We ran GLLB-SC on GaAlSb2 in R3m (-4.5% uniaxial strain along [11-20]) (remark: doubtful) and found that its hole mass (harmonic mean over directions) is 0.097 m_e. When tetragonal GaAlBi2 in P-4m2, tetragonal is calculated with DFT-LDA, the volume is 31.5 Å³/atom. When trigonal HgMgSe2 in P3m1, trigonal is calculated with HSE06 hybrid DFT, the calculated band gap is 1.16 eV. When cubic Zr3N4 in I-43d, cubic is calculated with DFT (PBEsol), the Poisson's ratio (Hill average) is 0.431. We ran LAK on MnSO4 in Cmcm (+1.5% biaxial strain in the (100) plane) and found that its largest spin moment on one atom is 4.608 μB. In the lab, unstrained MnSO4 (Cmcm) shows an ordered moment of 4.8 μB (for Mn, 4.2 K, neutron powder diffraction). We ran RPBE on hexagonal ReO3 in P6_322, hexagonal ((0001) in-plane biaxial strain of -3%) and found that its density of states within about 0.2 eV of the Fermi level is 0.243 states/eV per atom, its energy relative to the unstrained cell is 20.54 meV/atom and its mean in-plane stress, positive in tension is -8.847 GPa. We ran PET-OMat-S (machine-learned potential) on CoPtPdAg in Pmmm and found that its bulk modulus is 147 GPa. We ran HSE06 hybrid DFT on a sheet of SnSe and found that its ionization potential is 4.68 eV. When 12R-PbI2 is calculated with optB88-vdW, the formation energy is -1.12 eV/atom. As measured, PbI2 (P-3m1) has a formation enthalpy of -175.48 kJ/mol, or -0.60624 eV/atom (298 K). We ran MS2 on cubic HfPtSi in F-43m, cubic ((110) in-plane biaxial strain of +1%) and found that its energy relative to the unstrained cell is 3.182 meV/atom and its mean in-plane stress, positive in tension is 2.826 GPa. When orthorhombic Pb2HfTiO6 in Imm2, orthorhombic is calculated with PBEsol+U, the calculated band gap is 2.60 eV. When rhombohedral CsNbF6 in R-3, rhombohedral (ε_[0001] = -1.5%, uniaxial) is calculated with DFT (PBEsol), the static dielectric constant is 6.5. When beta-Si3N4 in P6_3/m, hexagonal is calculated with DFT (PBE), the lattice constant a is 7.661 Å, the lattice constant c is 2.925 Å, the density is 3.134 g/cm³, the mean distance to the nearest neighbour is 1.744 Å, the shortest distance from N to its first shell of neighbours is 1.742 Å and the longest distance from N to its first shell of neighbours is 1.748 Å. As measured, Si3N4 (P63/m) has a = 7.604, c = 2.906 Å (295 K, diffraction) and a density of 3.19 g/cm³ (β, hexagonal, theoretical density). We ran HSE06@PBE on rhombohedral CaSnO3 in R-3, rhombohedral (ε_[0001] = +1%, uniaxial) and found that its calculated smallest direct gap is 4.981 eV. When a 2D sheet of VSSe is calculated with DFT (PBE), the magnetic moment is 0.30 μB/atom. When rock-salt BaTe in Fm-3m (+1.2% uniaxial strain along [001]) is calculated with MACE-MPA-0 (machine-learned potential), the energy relative to the unstrained cell is 1.336 meV/atom and the uniaxial stress, positive in tension is 0.786 GPa. We ran MACE-MPA-0 (machine-learned potential) on tetragonal ErCoAgB2 in I-4m2, tetragonal (remark: without LO-TO splitting) and found that its highest zone-center phonon is 520 cm-1. We ran DFT (PBEsol) on a sheet of Hf2Se3S (+1.6% uniaxial strain along a shortest lattice vector) and found that its hole mass (harmonic mean over directions) is 0.188 m_e, its energy relative to the unstrained cell is 1.901 meV/atom and its uniaxial stress, positive in tension is 1.128 N/m. We ran PBE+D4 on monoclinic Cu2NCl in C2, monoclinic and found that its volume is 14.6 Å³/atom. We ran HSE06+D3(BJ)-ATM on GaN and found that its calculated smallest direct gap is 2.938 eV. Measurements on it find a band gap of 3.4 eV (hexagonal). We ran DFT-LDA on monoclinic NiCu in C2/m, monoclinic and found that its mean Fermi velocity is 2.404 10⁵ m/s. When alpha-CsPbI3 in Pm-3m is calculated with DFT-LDA (remark: without LO-TO splitting), the highest zone-center phonon is 102 cm-1. When monoclinic ZnC2Se2 in Pc, monoclinic ((010) in-plane biaxial strain of -2.4%) is calculated with HSE06+D3(BJ) (remark: doubtful: the gap is so narrow that the bands may be crossed or inverted), the calculated band gap is 0.03 eV. When monoclinic LaScCu2O4 in C2/m, monoclinic is calculated with SevenNet-0 (machine-learned potential) (remark: without LO-TO splitting), the highest zone-center phonon is 670 cm-1.